DFT-r2SCAN gives alpha-cristobalite SiO2 (space group P41212) a direction-averaged coefficient of linear thermal expansion (CLTE) at 300 K of 10.1 ppm/°C, a coefficient of thermal expansion at 300 K in the full quasiharmonic approximation of 10.1 ppm/°C, a Grüneisen parameter γ at 300 K of 0.26, a thermal pressure coefficient at 300 K of 0.44 MPa/K, a zero-point volume expansion of 1.27 % of volume and a 300 K volume of 14.58 Å3/atom. In experiments on it, the linear thermal expansion coefficient is 12.5 10⁻⁶/K (α-cristobalite, 293 to 373 K) and the volume is 14.35 Å³/atom (diffraction). In experiments on SiO2 (alpha-quartz, P3121), the Grüneisen parameter is 0.703 (298 K).

DFT-r2SCAN gives Ba$_2$CaB$_2$O$_6$ (space group C2/m) a direction-averaged coefficient of linear thermal expansion (CLTE) at 300 K of 12.8 ppm/°C, a coefficient of thermal expansion at 300 K in the full quasiharmonic approximation of 13.9 ppm/°C, a Grüneisen parameter γ at 300 K of 1.40, a thermal pressure coefficient at 300 K of 2.9 MPa/K, a zero-point volume expansion of 0.79 % of volume and a 300 K volume of 14.06 Å3/atom. In experiments on Ba2CaB2O6 (C2/m), the volume is 13.76 Å³/atom (diffraction).

DFT-r2SCAN predicts that In$_2$Ba$_3$O$_6$ (space group I4/mmm) has a direction-averaged coefficient of linear thermal expansion (CLTE) at 300 K of 13.3 ppm/°C, a coefficient of thermal expansion at 300 K in the full quasiharmonic approximation of 14.5 ppm/°C, a Grüneisen parameter γ at 300 K of 1.87, a thermal pressure coefficient at 300 K of 3.9 MPa/K and a zero-point volume expansion of 0.64 % of volume.